Calculated properties

| Formula | Space group | System | Method | Remark | Result | lab value |
|---|---|---|---|---|---|---|
| zinc blende InN | - | - | PET-OMat-S (machine-learned potential) | - | bulk modulus 120 GPa | InN (P63mc): bulk modulus = 125.5 GPa (powder, x-ray diffraction in a diamond-anvil cell) |
| trigonal AlWCN | P3m1, No. 156 | - | PET-OMat-S (machine-learned potential) | - | lowest optical phonon at the zone centre (negative if imaginary) 114.6 cm⁻¹ | - |
| InNbSi2 | R3m | (11-20) surface, 5.2 Å film | PBEsol | - | work function 4.20 eV | - |
| Au2Na | Fd-3m | - | PBE+D3(BJ) | - | density of states within about 0.4 eV of the Fermi level 0.238 states/eV per atom | - |
| wurtzite AlP | P6_3mc, No. 186 | S_P, doped with 12.5% sulfur | PBE | - | lattice constant a 3.900 Å; lattice constant c 6.310 Å; mean distance from the doped site to its 4 nearest neighbours 2.449 Å; change in volume per atom -0.299 % | - |
| Zn5S3Se2 | R3m | (11-20) surface, 3.9 Å film | PBE | - | ionization potential 6.04 eV | - |
| tetragonal CdZn2S3 | I-4m2, No. 119 | Cl_S (next to 2 Cd and 2 Zn), 1/15 substitution | r2SCAN | - | substitution energy 1.41 eV | - |
| tetragonal IrPdGe | P4/nmm, No. 129 | Si_Ge, 1/8 substitution | r2SCAN | - | density of states within about 0.4 eV of the Fermi level 0.591 states/eV per atom | - |
| orthorhombic HgZn2SeTe2 | Imm2, No. 44 | - | PBEsol | doubtful: the gap is so narrow that the bands may be inverted | hole mass (harmonic mean over directions) 0.070 m_e | - |
| B3 AlAs | - | neutral Li_i, 54-atom host supercell | PBE | - | calculated widest gap near the Fermi level 1.448 eV; calculated gap between filled and empty levels 0.000 eV | undoped AlAs (F-43m): band gap = 2.17 eV (300 K, indirect) |
| rhombohedral Y2Sc2InN5 | R3m, No. 160 | neutral Sc_Y (site 1 of 2), 30-atom host supercell | PBEsol | - | mean outward shift of the defect site's first shell of neighbours -0.074 Å; largest shift of a host atom 0.082 Å | - |
| MoOs | P-6m2 | (11-20) surface, 6.9 Å film | PBEsol | - | work function 4.38 eV | - |
| AlGa3Te2SeS | - | sheet | PET-OMAD-S+D3(BJ) (machine-learned potential) | - | energy of mixing from Al4Te2SeS and Ga4Te2SeS as such sheets -25.62 meV/atom | - |
| rhombohedral ordered Ga0.5Al0.5As0.5Sb0.5 | R3m, No. 160 | (11-20) face, 4.2 Å thick | PBE | - | ionization potential 5.18 eV | - |
| NaZnSb | - | (100) slab, ≈11 Å thick, Na → In substitution at the outermost Na sites | WC | - | density of states within about 0.2 eV of the Fermi level 0.221 states/eV per atom | - |
| orthorhombic TiSi | Cmmm, No. 65 | (010) face, 10.5 Å thick | PBE | - | mean distance to the nearest neighbour 2.643 Å; distance between the film's outermost nuclei 8.552 Å; shortest distance between two atoms 2.642 Å | - |